Calculated properties

When Al$_{2}$InP$_{3}$ (P6$_{3}$22) (-1.2% equibiaxial strain in (10$\bar{1}$0)) is calculated with PET-OMAD-S (machine-learned potential), the volume is 17 Å³ per atom. We ran SevenNet-0 (machine-learned potential) on MnFeO$_{3}$ (R3) and found that its volume is 11 Å³ per atom. We ran rMS-RPBEl on NaSnAs (R3m) (remark: doubtful: the cell isn't fully relaxed) and found that its volume is 28 Å³ per atom. We ran DFT-HSE06 on Zn2SnSiAs4 (I-42m) (+0.8% biaxial strain in the (001) plane) and found that its volume is 24 Å³ per atom. We ran PET-OMat-S (machine-learned potential) on Ti$_{2}$RhPtGe$_{2}$ (P$\bar{6}$m2) and found that its volume is 15 Å³ per atom. When SrCaPt3Zn (R3m) (at 10 GPa) is calculated with DFT-HSE06, the volume is 18 Å³ per atom. We ran DFT-r2SCAN on LaAuSO$_{2}$ (P2$_{1}$) and found that its volume is 20 Å³ per atom. In experiments on ZnBr2 (I41/acd), the volume is 29.42 Å³/atom (diffraction). When zinc(II) bromide (ZnBr$_{2}$) (P4$_{2}$/nmc) is calculated with HSE06+D3(BJ), the volume is 28 Å³ per atom. We ran PET-OMat-S (machine-learned potential) on BaGa (Imma) (remark: doubtful: it relaxed to a cell whose proportions differ from the given one's by over 8%) and found that its volume is 32 Å³ per atom. We ran WC on TaGaP (P4/nmm) and found that its volume is 16 Å³ per atom. We ran DFT-PBEsol on ordered Sr$_{0.5}$Ca$_{0.5}$HfN$_{2}$ (P4mm) (+1.6% equibiaxial strain in (001)) and found that its volume is 16 Å³ per atom. When half-Heusler ZrRuSb is calculated with DFT (LDA), the volume is 20 Å³ per atom.